Calculated properties

We ran DFT-PBEsol on Mg substituting for In in PtIn2 (space group Fm-3m) (1 in 16) and found that its substitutional energy is -0.34 eV.
We ran r2SCAN+SOC on the Vac_{Te}^{0} defect (next to 1 Ag and 3 Ga) in AgGaTe2 (space group R3m, no. 160) (28-atom cell, μi = μi(pure element)) and found that its formation enthalpy is 2.66 eV.
We ran DFT-PBEsol on a neutral Be-on-Zn antisite in Be2HgZnS4 (space group Cm) (32-atom cell) and found that its calculated largest spacing between adjacent energy levels near the Fermi level is 1.756 eV and its calculated HOMO-LUMO energy gap ΔEHL is 1.756 eV.
We ran r2SCAN+SOC on N substituting for C in a sheet of Nb2CSe2 (1 in 9) (remark: doubtful: it includes the strain energy of another functional's geometry) and found that its substitutional energy is -0.87 eV.
When Al7Co3Ni2Pt2 (space group P2/m, no. 10) is calculated with DFT-HSE06, the calculated band-gap energy is 0.00 eV.
We ran DFT-HSE06 on the Pd_{Ge} defect in orthorhombic CuGeO3 (with 12.5% palladium) (remark: not the ground state; doubtful) and found that its calculated largest spacing between adjacent energy levels near the Fermi level is 0.917 eV, its calculated HOMO-LUMO energy gap ΔEHL is 0.793 eV, its total spin magnetic moment of the cell is 4 Bohr magnetons and its highest spin magnetic moment among all atomic sites is 1.598 Bohr magnetons. Experimentally, undoped CuGeO3 (Pmma) has an optical gap of 3.5 eV (roughly, at an unstated temperature, from the absorption edge).
When AlTi5Zn4 (space group P4/mmm, no. 123) is calculated with DFT-r2SCAN (remark: doubtful), the volume per atom is 15.5 Å³/atom.
When Hf3Zr3CN3 (space group P1) is calculated with BEEF-vdW, the average DOS within approximately ±0.4 eV of the Fermi level is 0.563 states/eV per atom.
We ran MACE-MPA-0 (machine-learned potential) on the Be_{P}^{0} defect (site 2 of 4) in BeP2 (space group P2_1/c, no. 14) (24-atom supercell, Be-rich conditions) and found that its formation enthalpy is 1.38 eV.
When the (11-20) surface of CuLuSi (space group P6_3/mmc, no. 194) (8.1 Å thick) is calculated with DFT-PBEsol, the electron work function is 4.01 eV.
We ran DFT-HSE06 on the Cl_{O} defect in Lu2O2S (space group P-3m1, no. 164) (substituted fraction x = 1/12) and found that its calculated largest spacing between adjacent energy levels near the Fermi level is 4.006 eV and its calculated HOMO-LUMO energy gap ΔEHL is 0.000 eV. As measured, undoped Lu2O2S (P-3m1) has a band gap of 4.48 eV (powder, diffuse reflectance).
We ran DFT-r2SCAN on the Vac_{N}^{0} defect (site 7 of 8) in Al5Ga2InN8 (space group P3m1, no. 156) (64-atom simulation cell) and found that its mean outward NN displacement Δr around the defect is 0.039 Å and its max. displacement of host atoms is 0.109 Å.
When Pd4SnY2 (space group R-3m, no. 166) is calculated with DFT-r2SCAN, the formation energy per atom is -0.85 eV per atom.
We ran DFT-r2SCAN on the In_{Sn} defect in Ba2CaSe4Sn (space group P2/m, no. 10) (substituted fraction x = 1/4) and found that its substitutional energy is 0.22 eV.
We ran r2SCAN+SOC on δ-H2Y and found that its calculated band-gap energy is 0.00 eV.
When the (001) surface of Hf2Ti2N3 (space group C2/m) (15.2 Å film) is calculated with optB88-vdW, the electron work function is 3.10 eV.
We ran DFT-PBEsol on the (110) surface of Rb3CoH6 (space group Fm-3m) (8.9 Å film) and found that its surface energy per unit area is 0.40 J/m².
When Ba6Au3As2P (space group Immm) is calculated with PET-OMat-S+D3(BJ) (machine-learned potential), the VRH shear modulus G is 21.21 GPa, the polycrystalline Young's modulus (Hill) is 53.76 GPa, the maximum phonon frequency at Γ (simulation cell) is 164.3 cm⁻¹, the energy of mixing ΔE_mix (reference states: Ba2AuP and Ba2AuAs, both in space group Fm-3m) is -0.423 meV per atom, the Poisson's ratio νH in the Hill approximation is 0.267 and the longitudinal wave speed cL in a polycrystal is 3.052 km s⁻¹.
We ran DFT-r2SCAN on the (11-20) surface of InNbS2 (space group P-6m2, no. 187) (8.2 Å thick) and found that its surface energy per unit area is 1.19 J/m².
When the (11-20) surface of Ba2GeNi (space group R3m, no. 160) (6.4 Å thick) is calculated with DFT-PBEsol, the electron work function is 2.63 eV.
When the Sb_{Ge} defect in GeO8TiZr2 (space group P2, no. 3) (substituted fraction x = 1/4) is calculated with PET-OMat-S (machine-learned potential), the substitutional energy is 0.72 eV.
We ran DSH on BiMoN3 (space group C2/c, no. 15) and found that its median optical transition energy is 4.454 eV.
When Cs3KN8V4 (space group P-4m2, no. 115) is calculated with DFT-r2SCAN, the average electron effective mass is 0.26 m_0.
We ran SevenNet-l3i5+D3(BJ) (machine-learned potential) on O4Sn2Ti (space group P4_2/mbc, no. 135) and found that its formation energy per atom is -2.09 eV per atom.
When Co2CuTi2 (space group P4/mbm, no. 127) is calculated with DFT-PBEsol, the bulk elastic modulus is 177 GPa.
When the (100) surface of S5Sc5Si (space group C2/m, no. 12) (16.5 Å thick) is calculated with BEEF-vdW, the electron work function is 3.99 eV.
When AlPd2ScSr (space group I-4m2, no. 119) is calculated with DFT-HSE06, the average DOS within approximately ±0.4 eV of the Fermi level is 0.550 states/eV per atom.
When the Sb_{Se}^{0} defect in Sb2SeTe2 (space group Pnma, no. 62) (40-atom cell, μi = μi(pure element)) is calculated with DFT-r2SCAN (remark: doubtful: it includes the strain energy of another functional's geometry), the formation enthalpy is 1.56 eV.
When the (110) surface of AlIrMgRh (space group F-43m, no. 216) (6.4 Å thick) is calculated with r2SCAN+SOC, the calculated band-gap energy is 0.00 eV.
When InRuZr6 (space group R-3, no. 148) is calculated with DFT-r2SCAN, the average DOS within approximately ±0.4 eV of the Fermi level is 0.920 states/eV per atom.
When the Al_{i}^{0} defect in Al8As7Sb (space group Cm, no. 8) (48-atom simulation cell) is calculated with DFT-HSE06, the calculated largest spacing between adjacent energy levels near the Fermi level is 1.145 eV and the calculated HOMO-LUMO energy gap ΔEHL is 0.000 eV.
We ran DFT-HSE06 on BaAg2SnSe3Te (space group P1) and found that its calculated band-gap energy is 0.63 eV.